Computed values

As1 Li1 S1 Se1 in Cm, (100) in-plane biaxial strain of +0.5% | GGA-PBEsol | average electron effective mass: 0.09 m0
O5 Sc2 Zn2 in P-3m1 | RS-DDH | calculated energy band gap: 4.52 eV
Mg1 N2 Zr1 in P3m1 | GGA-PBEsol | elastic stiffness coefficient c33: 342.7 GPa | elastic stiffness coefficient c44: 27.09 GPa | Hill-averaged Poisson ratio: 0.333 | vL (polycrystal): 7.422 km/s | polycrystalline transverse sound velocity: 3.716 km/s | θD from the mean sound velocity: 533.9 K
Ba1 Ni1 O2 in Cmcm, (100) in-plane biaxial strain of +0.8% | HSE06 hybrid DFT | unit-cell edge length a: 5.731 Å | b: 9.213 Å | unit-cell edge length c: 4.826 Å | crystallographic density Dx: 5.945 g/cm^3 | nearest-neighbor distance averaged over all atoms: 2.079 Å | minimum first-shell coordination distance d_min of Ni: 1.880 Å [lab value: Ba1 Ni1 O2 (Cmcm): a = 5.73, b = 9.2, c = 4.73 Å (diffraction, on the paper's own axes)]
Pd5 Pt1 Si1 Y2 in Cm | vdW-DF-cx (remark: doubtful: it includes the strain energy of another functional's geometry) | ΔHf: -0.95 eV atom⁻¹
C1 Sc2 Sr4 in I4_1/amd, under 4.5 GPa pressure | r2SCAN meta-GGA | DOS within ~0.4 eV of EF: 1.710 states/eV per atom
S in Pm-3m | GW (G0W0@PBEsol) | DOS within ~0.2 eV of EF: 0.435 states/eV per atom
LuTe in P-6m2 | r2SCAN+D3(BJ)-ATM | volume per atom: 27.3 Å3/atom [lab value: LuTe (Fm-3m): volume 26.48 Å³/atom (diffraction)]
Cr2MoVN4 in P-6m2, -2.25% biaxial strain in the (0001) plane | MACE-MPA-0 (machine-learned potential) | E_strain: 15.27 meV/atom | average in-plane stress (tensile positive): -12.67 GPa
27H-SiC, +1% biaxial strain in (0001), no Poisson relaxation | HSE06 hybrid DFT (remark: doubtful: two programs disagree under PBEsol) | E_strain: 4.034 meV/atom
C1 Mn4 in Pm-3m, same cell size and shape as Mn4N | GGA-PBEsol (remark: doubtful) | total magnetic moment per atom: 0.06 μ_B/atom
Hf1 P2 Sb2 Zr3 in P3m1, (10-10) in-plane biaxial strain of -0.5% | HSE12s+SOC | DOS within ~0.2 eV of EF: 0.192 states/eV per atom
C8H9N3O2Se2 in P-1 | HSE06+D3(BJ) | calculated minimum direct band gap: 3.312 eV | isotropic shear modulus μ (Hill approximation): 5.40 GPa | Young's modulus (Voigt–Reuss–Hill average): 14.19 GPa | Hill-averaged Poisson ratio: 0.314
In2SbAsS6Se2 in P1 | TASK | calculated minimum direct band gap: 2.623 eV
Br1 F2 I3 Rb2 in I4mm, same cell size and shape as Cs2I3BrF2 | PET-MAD-S 1.6 (machine-learned potential) | elastic stiffness coefficient c11: 8.29 GPa | elastic stiffness coefficient c12: 7.63 GPa | elastic stiffness coefficient c13: 2.83 GPa | elastic stiffness coefficient c33: 57.69 GPa | elastic stiffness coefficient c44: -2.54 GPa
ZnCuSn2O6 in R3 | r2SCAN meta-GGA | DOS within ~0.2 eV of EF: 0.421 states/eV per atom | near-EF spin polarization: -100 % | largest local magnetic moment (spin contribution): 0.673 Bohr magnetons
Mg5 Pb1 Se6 in C2/m | MACE-MPA-0 (machine-learned potential) | compression modulus: 58 GPa
Cd3 Mn1 Te4 in R3m, ferromagnetic order | SCAN | total magnetic moment per atom: 0.62 μ_B/atom
As1 Ca2 N3 in Cmc2_1 | MACE-MPA-0 (machine-learned potential) | ΔHf: -0.66 eV atom⁻¹
PdTe2Br6 in P-1, at 8 GPa | MS-B86bl | mh* (harmonic average over directions): 0.631 m0
Bi4 Br3 Ca4 I1 O8 in Cm, (010) in-plane biaxial strain of -1.5% | SCAN0 | calculated minimum direct band gap: 5.275 eV
Be1 Mn1 O2 in I-42d | RPA@r2SCAN (remark: not the ground state; doubtful: it includes the strain energy of another functional's geometry) | ΔHf: -2.41 eV atom⁻¹
Ni6 Sb1 Ta1 in P4/mmm | TM | volume per atom: 12.2 Å3/atom
Ga1 O3 Y1 in Pm-3m | MACE-MPA-0 (machine-learned potential) | vL (polycrystal): 7.192 km/s | polycrystalline transverse sound velocity: 3.925 km/s | θD from the mean sound velocity: 580.1 K